We ran SevenNet-l3i5 (machine-learned potential) on LiNaO6Ta2 in R3, no. 146 (remark: without LO-TO splitting) and found that its highest phonon wavenumber at q = 0 (without LO–TO splitting) is 904 1/cm.
We ran PBE on zinc-blende gallium mononitride in F-43m, no. 216 and found that its average electronic part of the relative permittivity is 6.189, its long-wavelength index of refraction (isotropic average) is 2.488 and its ne − no is 0.000. As measured, it has an electronic permittivity of 5.35 (zinc blende, single crystal, 300 K) and a refractive index of 2.5 (zincblende, at 413 nm).
When Mg2Na4S3Se in P1, no. 1 is calculated with LAK, the CBM effective mass is 0.31 m₀.
We ran r2SCAN on AlP (aluminum monophosphide) in P-6m2, no. 187 and found that its enthalpy of formation is -0.14 eV/atom. Experiment gives AlP (zincblende, F-43m) a formation enthalpy of -164.4 kJ/mol (298.15 K).
When Mo5CrN6 in C2/m (-3% biaxial strain in the (001) plane) is calculated with SevenNet-0 (machine-learned potential), the E(ε) − E(0) is 32.47 meV per atom and the half-trace of the in-plane stress tensor (compression negative) is -18.59 GPa.
When WNb3 in P4/mmm (+1.6% biaxial strain in the (100) plane) is calculated with PET-OMat-S (machine-learned potential), the wavenumber of the lowest-lying optical phonon at the Brillouin zone centre (negative if imaginary) is 126.9 1/cm.
When MgO2Zn in R3m, no. 160 (uniaxial [11-20] strain of +2.4%, laterally clamped) is calculated with LDA, the E(ε) − E(0) is 4.600 meV per atom and the tension-positive uniaxial stress is 5.183 GPa.
We ran PBEsol on an ultrathin sheet of PbCl2 (plumbous chloride) and found that its harmonic average of the effective mass of holes over crystal directions is 1.830 m₀ and its in-plane ⟨Y2D⟩ is 15.84 N/m.
When cubic lanthanum oxide fluoride in F-43m, no. 216 is calculated with PBEsol, the calculated Eg^dir is 4.998 eV.
We ran PBE on RuIr2NbO8 in Cmm2 and found that its density of states within about 0.4 eV of the Fermi energy is 0.431 states/eV per atom.
We ran LAK on TaNbAs2 in Imm2 (+2.4% biaxial strain in the (100) plane, other dimensions held) and found that its calculated bandgap energy is 0.00 eV.
When BiPF10 in P-1 (+3% biaxial strain in the (010) plane, other dimensions held) is calculated with PBE+D3(BJ), the E(ε) − E(0) is 1.823 meV per atom and the half-trace of the in-plane stress tensor (compression negative) is 0.714 GPa.
When Nb3O8V in P2/m, no. 10 is calculated with r2SCAN+rVV10, the density of states within about 0.4 eV of the Fermi energy is 0.400 states/eV per atom, the spin polarization around the Fermi energy is 40.29 % and the maximum local spin moment is 1.959 μB.
We ran PBEsol on AlCr2NbSe6 in R3, no. 146 and found that its cell volume per atom is 19.6 Å³/atom.
When cubic BaNbO3 is calculated with CHGNet 0.3.0 (machine-learned potential), the K0 is 139 GPa.
When Sb2O3 in Fd-3m is calculated with r2SCAN+D3(BJ), the lattice parameter a is 11.06 Å, the crystal density is 5.728 g/cm³, the mean NN distance is 1.987 Å, the smallest first-neighbour distance of antimony is 1.987 Å and the first-shell Sb bond distance (max.) is 1.987 Å. Experimentally, it has a = 11.1 Å (senarmontite (cubic)) and a density of 5.5 g/cm³ (senarmontite, 298 K).
When CsNaO3V in Cmcm, no. 63 is calculated with PBE+U, the total magnetic moment per atom is 0.17 μB per atom.
When AgCo2Ta in P4/mmm, no. 123 is calculated with PBEsol, the wavenumber of the lowest-lying optical phonon at the Brillouin zone centre (negative if imaginary) is 102.8 1/cm.
When GeS8Sb2Sc2Sn in C222, no. 21 is calculated with PBEsol (remark: doubtful: the gap is so narrow that the bands may be inverted), the CBM effective mass is 0.20 m₀.
When O3-NaCoO2 in R-3m (-4.5% uniaxial strain along [0001], other dimensions held) is calculated with PBEsol, the mean NN distance is 1.998 Å, the smallest first-neighbour distance of sodium is 2.251 Å and the first-shell Na bond distance (max.) is 2.251 Å.
When SrRh2 in Fd-3m is calculated with r2SCAN, the cell volume per atom is 19.2 Å³/atom.
We ran HSE06@PBE on Ge2SeSn2Te3 in Cm, no. 8 (uniaxial [001] strain of +1.5%, laterally clamped) and found that its calculated bandgap energy is 0.42 eV.
When B20 NiSi in P213 (+1.6% biaxial strain in the (001) plane) is calculated with WC, the density of states within about 0.2 eV of the Fermi energy is 0.331 states/eV per atom.
We ran WC on Ga10MoNb in R-3, no. 148 and found that its calculated bandgap energy is 0.00 eV.
When argutite (germanium(IV) oxide) is calculated with PET-OMAD-S (machine-learned potential), the cell volume per atom is 9.4 Å³/atom. When it is measured, the volume is 9.26 Å³/atom (diffraction).
When Co2NiPdPt2 in C2/m, no. 12 (+0.5% isotropic strain within the (001) plane) is calculated with BLYP, the density of states within about 0.2 eV of the Fermi energy is 1.107 states/eV per atom, the spin polarization around the Fermi energy is -63.15 % and the maximum local spin moment is 1.904 μB.
When AuCuSn2 in C2/m, no. 12 is calculated with PBEsol, the calculated bandgap energy is 0.00 eV.
We ran PET-OMat-S+D3(BJ) (machine-learned potential) on In4Se3S in P3m1 and found that its K0 is 27 GPa.
We ran HSE06@PBE on MgO6Sn5 in P3m1, no. 156 and found that its calculated Eg^dir is 2.207 eV.
When GdYFe2O6 in Pmc21 is calculated with PBE+U, the lattice parameter a is 7.730 Å, the length of lattice vector b is 5.357 Å and the lattice constant c is 5.649 Å.
We ran PET-MAD-S 1.6 (machine-learned potential) on Pb2SnHgTe4 in P4/mmm and found that its C44 is 9.46 GPa.
We ran PBE+D3(BJ)+SOC on Ga2AlP3 in P3m1 (+2% biaxial strain in the (0001) plane) and found that its calculated bandgap energy is 1.47 eV.